DFT results

Q: What does r2SCAN+SOC give for a (11-20) slab of rhombohedral Ti2CAs (R-3m, No. 166) (film 6.3 angstroms in thickness)?
A: The vacuum work function is 4.20 eV.

Q: What does HSE06 give for vacancy-ordered double perovskite Cs2TeBr6?
A: The theoretical smallest valence-to-conduction band gap at the same k-point is 3.024 eV.

Q: What does PBEsol give for a Pb-for-Al substitution in orthorhombic AlIn3AsSb3 (Amm2, No. 38) (substitution level 1/4) (remark: doubtful: it includes the strain energy of another functional's geometry)?
A: The substitutional energy is 1.07 eV.

Task: estimate the r2SCAN result for a neutral missing Ba atom in cubic GaAuBa (P213, No. 198) (supercell of 24 atoms).
Answer: average DOS within approximately ±0.4 eV of the Fermi level 0.473 states/eV per atom

Task: estimate the r2SCAN result for a (100) slab of tetragonal BiTi2 (I4/mmm, No. 139) (film 6.1 angstroms in thickness).
Answer: vacuum work function 4.05 eV

Task: estimate the r2SCAN result for a (10-10) slab of rhombohedral Sn6CuCo (R-3, No. 148) (film 3.5 angstroms in thickness).
Answer: average DOS within approximately ±0.2 eV of the Fermi level 0.533 states/eV per atom

Task: estimate the r2SCAN+SOC result for tetragonal AlRu2Sc3 (P4/mmm, No. 123).
Answer: formation energy -0.64 eV/atom

Task: estimate the LDA result for monoclinic AlCuTe2 (Pm, No. 6) (remark: doubtful).
Answer: average electron effective mass 0.32 mₑ

Q: What does HSE06 give for a (10-10)-oriented film of Ga2VZr6 (thickness ≈ 13 Å, indices referred to the ordered cell, Al substituted for the outermost Ga)?
A: The theoretical bandgap is 0.00 eV.

Q: What does r2SCAN-L give for a (100) slab of tetragonal NiPtRhW (I-4m2, No. 119) (film 9.5 angstroms in thickness)?
A: The vacuum work function is 5.00 eV.

Q: What does HSE06 give for a Cd-for-In substitution in trigonal Al5InPAs5 (P3m1, No. 156) (substitution level 1/4) (remark: doubtful: it includes the strain energy of another functional's geometry)?
A: The substitutional energy is 0.89 eV.

Q: What does HSE06 give for tetragonal Al5Mn2Sc (I4/mmm, No. 139)?
A: The theoretical bandgap is 0.00 eV.

In experiments on undoped TiCaO3 (Pnma), the band gap is 3.5 eV (approximate value).
Task: estimate the SCAN0 result for a Mg-for-Ca substitution in orthorhombic perovskite TiCaO3 (substitution level 1/8).
Answer: theoretical widest gap in the density of states around EF 5.095 eV and theoretical electronic gap between occupied and empty levels 5.095 eV

Task: estimate the HSE06 result for tetragonal ScY2Te2 (P4/mbm, No. 127).
Answer: theoretical bandgap 0.00 eV

Task: estimate the PBEsol result for a (101) slab of tetragonal BiAu3Mg2 (P4/mmm, No. 123) (film 9.5 angstroms in thickness).
Answer: vacuum work function 3.94 eV

Experimentally, bulk Cu2SrSiS4 (P31) has a smallest direct gap of 3.4 eV (powder, diffuse reflectance).
Q: What does HSE03 give for a (100) slab of tetragonal Cu2SrSiS4 (I-42m, No. 121) (film 12.3 angstroms in thickness)?
A: The theoretical smallest valence-to-conduction band gap at the same k-point is 2.398 eV.

Q: What does HSE06 give for a (311) slab of cubic In2Rh (Fm-3m, No. 225) (film 11.4 angstroms in thickness)?
A: The vacuum work function is 4.00 eV.

In experiments on CuInSe2 (I-42d), the band gap is 1.02 eV (chalcopyrite, 300 K).
Task: estimate the PBE0-1/3 result for chalcopyrite CuInSe2 (I-42d).
Answer: theoretical bandgap 2.15 eV

Q: What does OFR2 give for the (001) surface of NbGe (P213) (12.7 Å film)?
A: The average DOS within approximately ±0.2 eV of the Fermi level is 0.510 states/eV per atom.

Task: estimate the r2SCAN result for a neutral Ge vacancy (site 1 of 2) in SnSiGe2 (Pmc21) (32-atom cell, from the pure elements) (remark: doubtful).
Answer: formation enthalpy 2.22 eV

Task: estimate the MACE-MPA-0+D3(BJ) (machine-learned potential) result for a two-dimensional crystal of trigonal In2TeSe (P-3m1, No. 164) (1-layer-thick film).
Answer: formation energy -0.30 eV/atom

Task: estimate the PET-OMat-S (machine-learned potential) result for an Au-for-Ge substitution in orthorhombic Cu2GeSe3 (substitution level 1/5).
Answer: substitutional energy 0.92 eV

Q: What does HISS give for a (100) slab of tetragonal Cu8Cr (I4/mmm, No. 139) (film 7.6 angstroms in thickness)?
A: The vacuum work function is 4.31 eV.

Task: estimate the r2SCAN result for a (100) slab of tetragonal Al2Ga3As5 (I-4m2, No. 119) (film 4.0 angstroms in thickness).
Answer: surface energy σ 0.62 J/m²

Q: What does PBEsol give for Ni3AuSn6 (R-3m) (remark: without LO-TO splitting)?
A: The maximum zone-center phonon frequency (no LO-TO splitting) is 205 cm-1.

Task: estimate the HSE06 result for a (11-20) slab of rhombohedral SnInCu (R-3m, No. 166) (film 6.7 angstroms in thickness).
Answer: theoretical bandgap 0.00 eV

Q: What does LDA give for a Nb-for-Se substitution (site 1 of 2) in γ-InSe (substitution level 1/14)?
A: The net spin magnetic moment per cell is 1 μB and the largest local spin magnetic moment μ_spin is 0.725 μB.

Task: estimate the r2SCAN result for an As-for-S substitution (next to 3 Mo) in trigonal MoTaSSe3 (P3m1, No. 156) (substitution level 1/6).
Answer: average DOS within approximately ±0.4 eV of the Fermi level 0.440 states/eV per atom

Q: What does r2SCAN give for a Ru-for-Co substitution in a sheet of CoO2 (substitution level 1/12)?
A: The electron spin polarization in an energy window around EF is -88.14 % and the net spin magnetic moment per cell is 13 μB.

Q: What does WC give for a neutral Ni vacancy (11-fold site) in LaPdNi4 (Cmmm) (36-atom cell, from the pure elements) (remark: doubtful: it includes the strain energy of another functional's geometry)?
A: The formation enthalpy is 1.11 eV.

Task: estimate the r2SCAN result for a neutral missing Ag atom (next to 10 Ag and 2 Cr) in cubic Ag7Cr (Fm-3m, No. 225) (supercell of 32 atoms).
Answer: average outward displacement of the defect's nearest neighbors -0.036 Å and maximum atomic displacement in the host lattice 0.050 Å

Task: estimate the r2SCAN+rVV10 result for a Cr-for-Co substitution in hexagonal Co3Si (P63/mmc, No. 194) (substitution level 1/18) (remark: doubtful: the cells may be in different spin or electronic states, so their differences needn't come from the stated change).
Answer: substitutional energy -1.24 eV